First-principles data

Compound & Symmetry & System & Functional & Result & measured \\
\hline
CsBa$_2$Nb$_3$O$_{10}$ & P4/mmm & - & r²SCAN & Wulff-shape surface energy Σγ_hkl A$_{hkl}$/ΣA_hkl 0.49 J/m^2; percentage area of the main crystallographic form in the equilibrium habit 62 %; equilibrium morphology flatness 3.18; elongation ratio of the Wulff shape 1; sphericity of the equilibrium crystal shape 0.72; nanoparticle formation energy (size 5 nm) -2.974 eV/atom & - \\
Sc$_5$Te$_4$Se$_4$ & R3m & - & r²SCAN+rVV10 & total magnetic moment per atom 0.00 Bohr magnetons per atom & - \\
Hf$_2$N$_2$Te & Immm & - & r²SCAN & computed bandgap energy 1.11 eV & - \\
LiMgOF & Pnma & - & r²SCAN & total magnetic moment per atom 0.00 Bohr magnetons per atom & - \\
RuOsP & Pnma & (001) face & r²SCAN & surface energy per unit area 1.86 J/m^2 & - \\
MnFe$_2$Sn$_3$ & Cmmm & (010) face & r²SCAN & electron work function 4.36 eV & - \\
ordered Mg$_{0.75}$Zn$_{0.25}$Te & P3m1 & - & r²SCAN+rVV10 & atomic volume 27.1 Å^3/atom & - \\
aluminum orthotantalate & C2/m & (001) face & r²SCAN & ionisation energy 7.15 eV & - \\
HfO2 & P-3m1 & - & r²SCAN+rVV10 & modulus of elasticity in shear 44 GPa; Young modulus 111 GPa & HfO2 (P21/c): shear modulus 109.2 GPa (powder, sonic resonance at room temperature); HfO2 (monoclinic, P21/c): Young's modulus 246 GPa (ceramic, 298 K) \\
Hg$_2$CdTeSe$_2$ & Cmc2$_1$ & interstitial H atom & the study of a defect (r²SCAN+rVV10, against HSE06's band edges) & energy of formation of the defect with the Fermi energy at the gap centre, in the growth limit that favours it 0.95 eV & - \\
diberyllium carbide & Fm$\bar{3}$m & - & r²SCAN+rVV10 & ΔH$_f$ -0.30 eV/atom & formation enthalpy -117.2 kJ/mol, or -0.4049 eV/atom (298 K) \\
Rb$_3$SrIO$_6$ & R$\bar{3}$c & - & HSE06 & computed smallest direct gap 3.81 eV & - \\